First-principles data

| compound | symmetry | functional | computed min. direct gap [eV] | measured |
|---|---|---|---|---|
| CdZnSSe | P3m1, #156 | HSE06@PBE | 2.013 | Cd0.5Zn0.5S0.5Se0.5 (wurtzite, P63mc): band gap 2.43 eV (film, 300 K, optical transmission) |
| GeHfO3 | Pm-3m, #221 | B3LYP | 3.333 | - |